We ran HSE06 on WSn2S4Se2 (C2/m) and found that its density of states within about 0.2 eV of the Fermi level is 0.327 states/eV per atom.
We ran PBEsol on Cs3KRb2O6 (Imm2) (+1.2% biaxial strain in the (001) plane) and found that its volume is 23.7 Å³/atom.
We ran rVV10 on C31H19N3 (Cc) and found that its hole mass (harmonic mean over directions) is 3.814 m_e.
When InB3N3P (Amm2) (at 6 GPa) is calculated with GFN1-xTB (tight binding), the calculated band gap is 0.00 eV.
We ran rVV10 on C6H11NSe5 (P1) and found that its shear modulus (Hill average) is 7.07 GPa, its Young's modulus (Hill average) is 18.39 GPa and its Poisson's ratio (Hill average) is 0.300.
When Ba4NiBiO8 (Cmmm) is calculated with SevenNet-0 (machine-learned potential), the lowest optical phonon at the zone centre (negative if imaginary) is 51.20 cm⁻¹.
We ran r2SCAN on Hf3Pt2NiAl3 (P-62m) (+1.6% uniaxial strain along [0001]) and found that its volume is 16.8 Å³/atom.
We ran PBEsol on Sc5As4Se (I4/m) and found that its volume is 19.8 Å³/atom.
We ran LDA on Cd2InVAs4 (I-4) (+1.5% biaxial strain in the (001) plane) and found that its density of states within about 0.2 eV of the Fermi level is 0.217 states/eV per atom.
We ran r2SCAN+D3(BJ) on sodium hydroselenide (P4mm) and found that its calculated band gap is 2.28 eV.
When Ba2CaSe3 (P-3m1) is calculated with PBEsol, the electron effective mass is 0.39 m_e.
When In3PAsSb (Pm) (-3.6% uniaxial strain along [100], other dimensions held) is calculated with B1WC, the onset of strong absorption (10 per μm) is 2.061 eV, the reflectance at 589 nm is 35.23 %, the refractive index at 589 nm is 3.848, the refractive index at 193 nm is 1.280 and the extinction coefficient at 193 nm is 2.563.
When Y5HfN6 (C2/m) is calculated with PBEsol, the calculated band gap is 0.00 eV.
We ran PBEsol on ScTaRuIn (P4mm) and found that its volume is 18.2 Å³/atom.
We ran r2SCAN on a sheet of InTe (on the lattice of InSe) and found that its ionization potential is 5.14 eV.
We ran PET-MAD-S 1.6 (machine-learned potential) on Mg3CdZn2Se6 (Cm) and found that its lowest optical phonon at the zone centre (negative if imaginary) is 46.90 cm⁻¹.
When NaNbWO6 (P-421m) is calculated with HSE06, the volume is 12.4 Å³/atom.
When C4H5N3Se5 (P-1) is calculated with HSE06+D3(BJ), the calculated smallest direct gap is 1.942 eV.
We ran r2SCAN on Nb4Co3Ni3Ga2 (Pm) and found that its mean distance from the Ga site to its 6 nearest neighbours is 2.405 Å.
Experimentally, unstrained VPt3 (phase not stated) has an ordered moment of 1 μB (for V, 1.7 K, atomically ordered). When VPt3 (I4/mmm) (on the lattice of VAg3) is calculated with LDA, the density of states within about 0.2 eV of the Fermi level is 1.045 states/eV per atom, the mean Fermi velocity is 2.664 10⁵ m/s, the spin polarisation near the Fermi level is 24.13 %, the largest spin moment on one atom is 0.430 μB, the magnetocrystalline anisotropy (positive for an easy axis) is 0.022 meV/atom and the magnetocrystalline anisotropy per volume (positive for an easy axis) is 0.225 MJ/m³.
When Ti3Mo13 (Amm2) is calculated with r2SCAN, the volume is 15.6 Å³/atom.
Experiment gives unstrained C18H18Cl2N2O2 (P-1) a volume of 10.47 Å³/atom (295 K, diffraction). We ran r2SCAN+rVV10 on C18H18Cl2N2O2 (P-1) (-2% biaxial strain in the (010) plane) and found that its volume is 9.4 Å³/atom.
We ran PBEsol on MgSc2SiO6 (R-3) and found that its calculated band gap is 4.63 eV.
When GdCdAsO (P4/nmm) (on the lattice of GdZnAsO) is calculated with LC-ωPBE (remark: doubtful: the k-points may have missed a band edge, or a crossing of bands), the calculated band gap is 6.17 eV.
We ran PBEsol on Cd2Sn2STe3 (P4mm) (on the lattice of Pb2Sn2STe3) and found that its density of states within about 0.2 eV of the Fermi level is 0.274 states/eV per atom.
When Ta3Pd2PtIn3 (P-62m) is calculated with r2SCAN+rVV10, the volume is 17.5 Å³/atom.
We ran HSE06 on Ca5Ga2P4 (Cmce) (at 2 GPa) and found that its density of states within about 0.4 eV of the Fermi level is 0.085 states/eV per atom.
When V2W2C3 (C2/m) is calculated with r2SCAN, the density is 11.35 g/cm³, the mean distance to the nearest neighbour is 2.057 Å, the lattice constant a is 9.795 Å, the lattice constant b is 2.974 Å, the lattice constant c is 5.143 Å and the β of the conventional cell is 99.03 °.
Experiment gives Ni (Fm-3m) an ordered moment of 0.6 μB (for Ni, reduced to saturation at 0 K). We ran PBEsol on hcp nickel and found that its density of states within about 0.2 eV of the Fermi level is 2.007 states/eV per atom, its mean Fermi velocity is 1.949 10⁵ m/s, its spin polarisation near the Fermi level is -83.11 % and its largest spin moment on one atom is 0.599 μB.
In the lab, unstrained FeCr2S4 (spinel, Fd-3m) shows a saturation moment per atom of 0.214 μB. We ran r2SCAN on FeCr2S4 (Fd-3m) (+0.5% uniaxial strain along [001]) and found that its magnetic moment is 0.29 μB/atom.
We ran LDA on Zn2PbTe4 (I-42m) (on the lattice of Zn2GeTe4) and found that its calculated band gap is 0.00 eV.
When unstrained NiO (rock-salt) is measured, the band gap is 4.0 eV (approximate). We ran HSE06 on NiO (Pca21) (on the lattice of SnO) (remark: doubtful) and found that its calculated band gap is 2.28 eV.